First-principles data

Crystal & Space group & Case & expt. & Functional & Remark & Result \\
\hline
HF-assisted hydrolysis of the Si–O bond in the SiO$_2$ cluster model Si(OH)$_2$F-OSi(OH)$_3$ in aqueous solution & - & extra explicit waters: 3, etchant: 1 M, mechanism: associative & - & ωB97M-V/C-PCM//B3LYP-D4 & this method missed its lab check; the change with temperature is unreliable & log10 of the pseudo-first-order Eyring rate constant per bond in s⁻¹ at 80 °C and 1 mol/L etchant -2.4 \\
the reaction Co(CH3N(CH3)CH2CHN(CH3)CH3)* → Co* + CH3N(CH3)CH2CHN(CH3)CH3* on Si-terminated CoSi2(111) & - & - & - & optB88-vdW//rev-vdW-DF2 & this method puts whole depositions too far uphill & reaction energy with each species adsorbed separately 0.32 eV \\
reaction HfF$_2$Cl$_2$(g) + e⁻ → HfFCl$_2$(g) + F⁻(g) & - & - & - & ωB97M-V//ωB97X-D3(BJ) & not checked against measurements & thermochemical onset at 0 K 3.55 eV \\
cubic Laves phase SrAl$_2$ & - & - & a = 8.325 Å & DFT-r2SCAN & - & unit cell dimension a 8.262 Å \\
gaseous B(SH)2 & - & name: bis(sulfanyl)boron & - & PBE0-D3(BJ)//ωB97X-D3(BJ) & not checked against measurements & ionization energy without geometry relaxation 8.17 eV; AIE 7.05 eV; VEA 0.43 eV; AEA 1.02 eV; first VDE of the corresponding monoanion 1.47 eV \\
O-site N in amorphous Ga-Zn mixed oxide ([Ga]:[Zn] = 1:1) & - & original O-site coordination: 1 Ga + 3 Zn at 1.89, 1.94, 1.97 and 2.05 Å, respectively & - & DFT-r2SCAN & a learned potential made the glass; not checked against measurements, and a related check on crystals missed; a single hole may be bound too weakly; one site in one model & U_eff 0.23 eV \\
monoclinic HfO2 & P21/c & N on O's site next to Si on Hf's site, charge +3, on the O site with 3 Hf at 2.04 to 2.14 Å & - & DFT-r2SCAN & - & average Bader charge of 2 O atoms 1.9 Å from the defect center -0.88 e; q$_{Bader}$(O) for one atom 2.2 Å from the defect center -1.48 e; q$_{Bader}$(O) for one atom 2.3 Å from the defect center -1.48 e; average Bader charge of 2 O atoms 2.7 Å from the defect center -1.48 e; q$_{Bader}$(Hf) for one atom 2.8 Å from the defect center 2.62 e; average Bader charge of 2 O atoms 3.1 Å from the defect center -1.30 e \\
gas-phase dissociative ionization e⁻ + Ti(C5Me5)(OMe)2 → Ti(C5Me5)(OMe) + OCH3⁺ (rearranged) + 2 e⁻ & - & - & - & B2GP-PLYP-D3(BJ)//ωB97X-D3(BJ) & not checked against measurements & thermochemical onset at 0 K 11.76 eV \\
gaseous InF2(NH2)⁺ & - & doublet, cation of: amidodifluoroindium & - & ωB97X-D3(BJ) & - & In partial atomic charge (Hirshfeld) 1.13 e; q$_{Hirshfeld}$ per F atom -0.26 e; Hirshfeld charge of the amido ligand 0.40 e; In Hirshfeld spin population 0.04; Hirshfeld spin density on each fluorine atom 0.00; Hirshfeld ρ$_{spin}$(NH2) 0.97 \\
amorphous ternary oxide containing gallium and zinc in a mole ratio of 1 to 5 & - & O atom (bonded to 1 Ga and 2 Zn; 3.28 Å from the defect) at an O vacancy holding one H (charge -1; as H on metal; the missing O was bonded to 1 Ga and 3 Zn; nearest metals Zn at 1.4 Å, Zn at 1.9 Å, Zn at 2.0 Å, Ga at 2.3 Å and Zn at 3.3 Å) & - & DFT-r2SCAN & such values missed their lab check; a learned potential made the glass; it may ionize in a larger cell; metals trap two of the electrons, and in HSE06 such forms are almost never as stable as charge +1 & C_Q(¹⁷O) 5.39 MHz; asymmetry η$_Q$ of the quadrupole coupling tensor 0.77 \\
InAs & F-43m & 90° Shockley partial, Burgers vector 1/6⟨112⟩, line along ⟨110⟩, glide plane (111), core structure: glide set, with the single-period reconstruction, dipole array with cores 21 Å apart & - & DFT-r2SCAN & not checked against measurements & coefficient of ln(R/r$_c$) in the elastic energy per unit length 0.126 eV/Å; ΔV/L, averaged over the As and In cores -0.5 Å³/Å \\
tetragonal (P42/nmc) ZrO2 with Sn on 6.25% of the cation sites & - & stress-free, one quasi-random Zr30Sn2O64 cell & - & DFT-r2SCAN & the same calculation in r2SCAN+rVV10 missed its lab check & orientationally averaged static dielectric constant, clamped cell 61.2; ε$_{min}$^S (static, smallest principal value) 18.1; second-largest principal static permittivity at constant strain 81.3; largest eigenvalue of the static dielectric tensor at fixed strain 84.0 \\